DFT results

With DFT (PBEsol), we obtain for CuLa₃N (P4/mmm) a volume of 22.6 Å^3/atom.

With HSE06 hybrid DFT, we obtain for NbCuAg₂Te₄ (P4̄2m) a calculated energy band gap of 1.57 eV.

Calculations on BiInO₄ (Cmmm) ((001) in-plane biaxial strain of -0.75%) with r2SCAN meta-GGA yield a largest O–ligand distance in the first coordination shell of 2.164 Å and a strain along the (001) plane normal of 0.585 %.

Calculations on kesterite SnZnCu₂S₄ with r2SCAN meta-GGA yield a unit-cell edge length a of 5.414 Å, a lattice parameter c of 10.82 Å, a density of 4.601 g/cm³, a mean NN distance of 2.322 Å, a minimum first-shell distance around Sn of 2.439 Å and a largest Sn–ligand distance in the first coordination shell of 2.439 Å. Experimentally, it has a = 5.434, c = 10.838 Å (single crystal, off-stoichiometric, Cu/(Zn+Sn)=0.99, Zn/Sn=0.90) and a density of 4.404 g/cm³ (single crystal).

Calculations on TiZnAl (P-6m2) (on the lattice of TiZnGa) with optPBE-vdW (remark: without LO-TO splitting) yield a highest phonon wavenumber at q = 0 (without LO–TO splitting) of 354 cm-1.

Calculations on Y3ScO6 (R-3) (+2% uniaxial strain along [11-20], other dimensions held) with DFT (PBEsol) yield an E(ε) − E(0) of 4.439 meV atom⁻¹ and a uniaxial tensile stress (negative in compression) of 5.064 GPa.

With DFT (PBEsol), we obtain for AlZr₃C (Pm3̄m) (constrained to the Ti₃AlC lattice) a lowest optical-branch frequency at the BZ center (negative for an imaginary mode) of 207.5 cm-1.

Calculations on InRh₅CoMo (Pmmm) with DFT (PBEsol) (remark: without LO-TO splitting) yield a highest phonon wavenumber at q = 0 (without LO–TO splitting) of 254 cm-1.

Calculations on SnGaFe (F4̄3m) with PET-OMat-S (machine-learned potential) (remark: not the ground state) yield a lowest optical-branch frequency at the BZ center (negative for an imaginary mode) of 142.5 cm-1.

Calculations on WTa₂Ge₆ (C222) with DFT (PBEsol) yield a lowest optical-branch frequency at the BZ center (negative for an imaginary mode) of 91.35 cm-1, an e-ph coupling constant of 0.330 and an electronic mean free path ℓ at 300 K of 7.304 nm.

With r2SCAN meta-GGA, we obtain for Ga₃In₂NAs₄ (R3m) (remark: without LO-TO splitting) a highest phonon wavenumber at q = 0 (without LO–TO splitting) of 580 cm-1.

Calculations on Ta4Nb2V (Cmmm) with HSE06 hybrid DFT (remark: doubtful: the k-mesh, or the interpolation on it, may be too coarse) yield a density of states within about 0.4 eV of the Fermi energy of 0.645 states/eV per atom.

Calculations on WPt2Ni (I-4m2) (on the lattice of TaPt2Ni) with DFT-LDA yield a net spin moment of 0.00 μB/atom.

Calculations on GaYO₂S (P4mm) with HSE06+BSE yield a real part of the complex refractive index at 589 nm with excitonic effects of 2.261.

With PET-OMat-S (machine-learned potential), we obtain for AuPtPd₂ (P4/mmm) (remark: without LO-TO splitting) a highest phonon wavenumber at q = 0 (without LO–TO splitting) of 186 cm-1.

With DFT (PBEsol), we obtain for Mg2AuCu (P4/mmm) an elastic modulus C13 of 79.19 GPa, an elastic modulus C33 of 102.8 GPa, an elastic modulus C44 of 66.93 GPa, a direction-averaged Drude plasma frequency of 8.232 eV, an in-plane Drude plasma frequency of 8.253 eV and a c-axis unscreened plasma energy of 8.188 eV.

Calculations on Zn₂ZrHf (P4mm) with DFT (PBEsol) yield an elastic-constant Debye temperature TD of 288.8 K.

Calculations on AsPTe₃ (Cm) with DFT-LDA yield a lowest optical-branch frequency at the BZ center (negative for an imaginary mode) of 45.54 cm-1.

Calculations on InTlCs₂F₆ (Fm3̄m) with DD-RSH-CAM yield a calculated minimum direct band gap of 7.837 eV.

With AM05+SOC, we obtain for MgZn2Ir (Fm-3m) a volume of 14.3 Å^3/atom.

Calculations on B19 AuTi martensite ((001) in-plane biaxial strain of +1%) with DFT-LDA yield a density of states within about 0.2 eV of the Fermi energy of 1.240 states/eV per atom, a Fermi-surface average of vF of 2.603 10⁵ m/s, a spin polarisation of the electronic states near the Fermi level of 4.24 % and a max. atomic spin moment ms of 0.374 μ_B. In the lab, unstrained AuTi (orthorhombic Pmma) shows an ordered moment of 0.15 μB (for Ti, neutron diffraction).

With r2SCAN meta-GGA, we obtain for Al₉TiTa₂ (Fmmm) a density of states within about 0.4 eV of the Fermi energy of 0.251 states/eV per atom.

Calculations on SnAu₄Sb (P4/mmm) with HSE06 hybrid DFT yield an E_form of 0.01 eV/atom.

With HSE06 hybrid DFT, we obtain for NbTa₅S₆ (P3̄1m) a bulk modulus B of 216 GPa.